Simulation summary

| Compound | Symmetry | System | Method | Remark | Result | experiment |
|---|---|---|---|---|---|---|
| S dopant in Al₃₉Ga₄In₅N₄₈ | - | - | HSE (32% exact exchange) | - | energy referenced to the fully relaxed bulk binaries 61 meV per cation | - |
| CsCaPO4 | P31c | - | r²SCAN+rVV10 | - | magnetization M 0.00 μ_B/atom | - |
| Zn₂P₂Se₆ | R-3 | - | HSE06+D3 | - | calculated smallest direct band-gap energy Eg,dir 2.63 eV; crystal density 5.13 g cm⁻³; ΔE vs. competing phases -33 meV/atom | - |
| NiZnF₆ | P2₁/c | - | HSE06 | - | calculated bandgap energy 3.64 eV | - |
| VZnLiO₄ | Cmcm | - | r²SCAN | - | magnetization M 0.00 μ_B/atom | - |
| W₂InRbO₈ | P-3m1 | - | r²SCAN | - | crystal density 5.10 g cm⁻³; ΔE vs. competing phases 18 meV/atom; cohesion energy 5.73 eV per atom | - |
| PtPd₂Dy₅ | Cmcm | - | r²SCAN | - | crystal density 10.66 g cm⁻³; ΔE vs. competing phases 41 meV/atom; total density of states (TDOS) at EF 0.81 per eV per atom | - |
| MgCaSi | P4/nmm | - | r²SCAN | - | magnetization M 0.00 μ_B/atom | - |
| PdNaH(110) surface | I4/mmm | - | r²SCAN | - | surface energy σ 0.40 J/m² | - |
| Th2RuPdSb4 | P-4m2 | - | PBEsol | - | cell volume per atom 23.5 Å³ per atom | - |
| GaTmO₃ | P-3c1 | - | r²SCAN | 4f moments left out | magnetization M 0.00 μ_B/atom | - |
| vacancy-ordered double perovskite TiCs₂Cl₆ | - | - | HSE06 | - | calculated bandgap energy 3.57 eV | TiCs2Cl6 (Fm-3m): optical gap = 2.54 eV (film, optical absorption onset) |
| BiO2 | C2/c | (100) surface | r²SCAN+rVV10 | - | ionisation energy I at the semilocal level 5.68 eV; semilocal EA 4.05 eV | - |
| Hf₄NS | P6₃/mmc | compare: mixture | LDA | - | V0 (LDA) 16.50 Å³ per atom; LDA formation energy -1.276 eV per atom | - |
| hBN with C on B(-1,0) B(1,1) N(0,0) N(1,0) and O on N(0,-1) and Be on B(0,-1) at (−1, −1)% strain | - | - | ΔSCF with r²SCAN (spin-purified singlet) | - | E_ZPL 2.515 eV | - |
| ScOBr | Pmmn | - | HSE06+D3 | - | calculated smallest direct band-gap energy Eg,dir 4.92 eV; crystal density 3.98 g cm⁻³; ΔE vs. competing phases -27 meV/atom | - |
| aluminum-doped 4H-SiC with a doping concentration of 10^19.2 cm⁻³, annealed at 1200 °C after growth at 1600 °C, an anion share of 1 and a hydrogen pressure of 10^−1 bar | - | - | HSE06 defect energies in mass action | hydrogen from H2 or its compound with the anion, whichever gives it the lower chemical potential; in holes, at the solubility limit | common logarithm of the doping limit per cubic centimetre 18.28 | - |
| 2e15 cm-3 doped 3C-AlN of thickness 30 µm | - | - | PBEsol | - | energy above the parent binary compounds 22.7 meV/atom | - |
| Zr₆K₄SbTe₁₁ | Pm | - | r²SCAN | - | ΔE vs. competing phases 20 meV/atom; total density of states (TDOS) at EF 0.38 per eV per atom | - |
| NiSi₂-contacted silicon with the Pt-first A-type interface at a doping level of 2×10²⁰/cm³ | - | - | VASP (PBE) | - | n-type barrier height φBn 0.400 eV; penetration of EF into the bands of the slab 0.00 eV; log₁₀(p-type contact resistivity ρc) -8.80 Ω cm² | - |
| Na-doped ZnTe (10^17 cm⁻³) grown at 1000 °C with an anion share of 0.95 | - | - | Our DFT code (r²SCAN) | in holes, at the solubility limit | common logarithm of the doping limit per cubic centimetre 19.46 | - |
| BiBaRbF₆ | P3 | - | r²SCAN | - | ΔEf -3.25 eV per atom | - |
| Sr in a 4 nm thick Ga₂₂In₁₄N₃₆ layer | - | - | HSE06 multiphonon and radiative capture coefficients in Shockley-Read-Hall statistics | - | log10 of the Shockley–Read–Hall lifetime -6.73 s | - |
| TmRhSi3 | Cmmm | - | r²SCAN | - | crystal density 6.85 g cm⁻³; total density of states (TDOS) at EF 0.358 per eV per atom | - |
| NV⁻ in diamond with cap Si+Si at (+2, +2, 0)% strain | - | - | VASP (PBE) | - | ZFS parameter D 2395 MHz; ZFS parameter E 545 MHz; isotropic ¹³C hyperfine coupling constant A_iso at C1 84.4 MHz; carbon-13 dipolar hyperfine constant b at the C1 site 29.2 MHz | - |
| PtB | P-3m1 | - | PBE | - | cell volume per atom 11.8 Å³ per atom | PtB (P63/mmc): volume = 9.91 Å³/atom (diffraction) |
| Y3Ni2Si3 | Cmcm | - | r²SCAN | - | crystal density 5.34 g cm⁻³; ΔE vs. competing phases 11 meV/atom; cohesion energy 5.31 eV per atom; total density of states (TDOS) at EF 0.31 per eV per atom | - |
| AuLuSi | P-6m2 | - | r²SCAN+rVV10 | - | magnetization M 0.00 μ_B/atom | - |
| Cd2ZnTeO6 | P21/c | - | r²SCAN | - | magnetization M 0.00 μ_B/atom | - |
| Si₂As₂S | Cc | - | r²SCAN+rVV10 | - | ΔEf -0.25 eV per atom | - |
| CdCu₂I₄(100) surface | I-42m | - | r²SCAN+rVV10 | - | surface energy σ 0.25 J/m² | - |
| ScRbTe₂ | R-3m | start: r²SCAN | GW (G₀W₀@r²SCAN) | - | calculated bandgap energy 2.16 eV | - |